rigid-ion Morse (force field) run on MgO4Zn3 (Amm2, #38) finished: average volume per atom = 12 Å^3/atom
PET-OMat-S (machine-learned potential) run on RuNiGe2 (P21/m) finished: average volume per atom = 14 Å^3/atom
SevenNet-0 (machine-learned potential) run on CaI2 (calcium diiodide) (Pnnm, #58) finished: average volume per atom = 43 Å^3/atom
PET-OMat-S+D3(BJ) (machine-learned potential) run on GeO8Si3 (Immm, #71) finished: average volume per atom = 8 Å^3/atom
r2SCAN+D3(BJ) run on SSeSn (Cm, #8) finished: average volume per atom = 25 Å^3/atom
PET-MAD-S 1.6 (machine-learned potential) run on AlAsGaN (P3m1, #156) finished: average volume per atom = 16 Å^3/atom
PET-OMat-S (machine-learned potential) run on β′-AgZn (Pm-3m, #221) finished: average volume per atom = 16 Å^3/atom; vs experiment: volume = 15.72 Å³/atom (diffraction)
LDA run on Y4InCu3 (Im-3m) finished: average volume per atom = 21 Å^3/atom
r2SCAN run on beta-tritin tetranitride finished: average volume per atom = 17 Å^3/atom
PBE run on Nb3W (Fm-3m, #225) finished: average volume per atom = 17 Å^3/atom
PET-OMAD-S (machine-learned potential) run on Ge6Ti2W (C222, #21) finished: average volume per atom = 15 Å^3/atom
PBEsol run on NbO8ScTaY (P2, #3) finished: average volume per atom = 12 Å^3/atom
r2SCAN run on KNaAl2Te4 (I422) finished: average volume per atom = 31 Å^3/atom
PET-OMat-S (machine-learned potential) run on CHfMo (P3m1, #156) finished: average volume per atom = 14 Å^3/atom
rev-vdW-DF2 run on Ge2Si4W3 (C2/m, #12) finished: average volume per atom = 14 Å^3/atom
PET-OMAD-S (machine-learned potential) run on SiGe2P4 (P21/m) finished: average volume per atom = 22 Å^3/atom
PBEsol+D3 run on Bi2KLiO6 (R32, #155) finished: average volume per atom = 14 Å^3/atom
GFN1-xTB (tight binding) run on Al6Ga3InP12Sc2 (P1, #1) finished: average volume per atom = 22 Å^3/atom
PET-MAD-S 1.6 (machine-learned potential) run on YInV2O8 (I-4) finished: average volume per atom = 11 Å^3/atom
SevenNet-0 (machine-learned potential) run on PdNiGeSi (Pmc21) finished: average volume per atom = 14 Å^3/atom
PBEsol run on KO3Br (R3m) finished: average volume per atom = 17 Å^3/atom; vs experiment: volume = 16.95 Å³/atom (diffraction)
PBEsol run on GeMg2N4Si (P2_1, #4) finished: average volume per atom = 11 Å^3/atom
PBE run on Sc3AlN4 (Pm-3m) finished: average volume per atom = 11 Å^3/atom
r2SCAN run on Pb2SSe (P4/nmm) finished: average volume per atom = 28 Å^3/atom
PBE run on Ni5Pd (C2/m, #12) finished: average volume per atom = 12 Å^3/atom
PET-OMAD-S (machine-learned potential) run on AlBi2O6Ti (R-3, #148) finished: average volume per atom = 11 Å^3/atom
r2SCAN run on Al2AsIn2Sb3 (Pm, #6) finished: average volume per atom = 30 Å^3/atom
PBE run on AlGaSb2 (P-4m2, #115) finished: average volume per atom = 30 Å^3/atom
PBEsol run on CdPbSSe (R3m, #160) finished: average volume per atom = 24 Å^3/atom
MACE-MPA-0 (machine-learned potential) run on CuGaOS (P3m1, #156) finished: average volume per atom = 16 Å^3/atom
PBE run on CsRb3I2Br2 (I4/mmm) finished: average volume per atom = 51 Å^3/atom
Stillinger-Weber (force field) run on Cd2Zn3S3Se2 (R3m) finished: average volume per atom = 23 Å^3/atom